D03 Mn3Ga [Fm-3m]
functional: HSE06
remark: not the ground state
net magnetic moment: 3.2 μB/atom
expt.: Mn3Ga (cubic D0_3, Fm-3m): saturation moment per atom 0.133 μB (film, 300 K, on V-buffered MgO, possible atomic disorder)

Ta$_{5}$MoSi$_{2}$ [P-4m2, #115]
functional: HSE06
remark: doubtful: it includes the strain energy of another functional's geometry
formation energy: -0.4 eV/atom

ordered Mg$_{0.2}$Cd$_{0.8}$S$_{0.6}$Te$_{0.4}$ [R3m, #160], keeping the MgZn$_{4}$S$_{3}$Te$_{2}$ lattice
functional: HSE06
calculated smallest direct gap: 1.173 eV

In$_{4}$SnO$_{8}$ [C2/m, #12], -0.8% [001] uniaxial strain
functional: r2SCAN
lowest optical phonon at the zone centre (negative if imaginary): 63.75 cm⁻¹
mean electronic relative permittivity: 4.028
long-wavelength refractive index (mean over directions): 2.007

AlAgZn [P-6m2, #187]
functional: LAK
formation energy: 0.2 eV/atom

CaTiF6 [Fm-3m]
functional: PBEsol
formation energy: -3.7 eV/atom

Ba$_{2}$SrBr$_{6}$ [P-62m, #189]
functional: vdW-DF3-opt1
formation energy: -2.6 eV/atom

AgInSnTe$_{4}$ [I-4, #82]
functional: PBEsol
calculated band gap: 0.4 eV

Si$_{2}$CGe [Pmn2$_{1}$, #31], -1.2% [010] uniaxial strain
functional: r2SCAN
density of states within about 0.2 eV of the Fermi level: 0.160 states/eV per atom
energy relative to the unstrained cell: 1.421 meV/atom
uniaxial stress, positive in tension: -2.088 GPa

V$_{7}$Pt [Im-3m, #229]
functional: r2SCAN
density: 8.582 g/cm³
mean distance to the nearest neighbour: 2.588 Å
lattice constant a: 5.977 Å
mean distance from the Pt site to its 8 nearest neighbours: 2.588 Å

LuCuOTe [P4/nmm]
functional: r2SCAN+D3(BJ)-ATM
static dielectric constant: 19

Mg$_{4}$ZrAg [P4/mmm, #123]
functional: r2SCAN
volume: 21 Å³/atom

V$_{3}$Al [Pm-3n, #223], -0.75% [110] uniaxial strain
functional: PBEsol
density of states within about 0.2 eV of the Fermi level: 1.565 states/eV per atom
largest spin moment on one atom: 0.000 μB
energy relative to the unstrained cell: -4.958 meV/atom
uniaxial stress, positive in tension: 0.295 GPa

dhcp palladium [P6$_{3}$/mmc, #194], -1.6% [11-20] uniaxial strain
functional: PBEsol
lowest optical phonon at the zone centre (negative if imaginary): 52.94 cm⁻¹

La$_{2}$SbSe [C2/m, #12]
functional: HSE06
volume: 31 Å³/atom

ordered GaSe$_{0.75}$S$_{0.25}$ [P6$_{3}$mc, #186]
functional: r2SCAN+D3(BJ)
remark: without LO-TO splitting
highest zone-center phonon frequency: 334 cm-1
expt.: GaSe0.75S0.25 (alloy, P-6m2): highest zone-centre phonon 324.9 cm⁻¹ (300 K, Raman scattering)

Sc$_{2}$HfWO [P4/mmm, #123]
functional: LAK
remark: doubtful: it includes the strain energy of another functional's geometry
formation energy: -1.1 eV/atom

CoPd3 [P4/mmm], -1% biaxial strain in the (001) plane
functional: PBEsol+DMFT
largest lasting moment of a d shell in the paramagnet: 1.863 μB
largest instantaneous moment of a d shell: 2.003 μB

InGaB2P4 [Amm2]
functional: HISS
lowest optical phonon at the zone centre (negative if imaginary): 77.11 cm⁻¹

SrRuCoAs2 [I-4m2]
functional: PBEsol
formation energy: -0.6 eV/atom

Ti$_{2}$TaCu$_{3}$ [Pmmm, #47]
functional: r2SCAN-L
remark: doubtful: it relaxed to a cell whose proportions differ from the given one's by over 8%
density of states within about 0.2 eV of the Fermi level: 1.058 states/eV per atom

Zn2SSe [I-42d]
functional: PBEsol
calculated band gap: 1.6 eV

YScIn$_{2}$N$_{4}$ [P2/m, #10], ε$_{biax}$ = -1.2% in the (001) plane
functional: HSE06
calculated smallest direct gap: 3.248 eV

Ba2BiTaO6 [C2/m], +2% biaxial strain in the (100) plane
functional: LDA
volume: 16 Å³/atom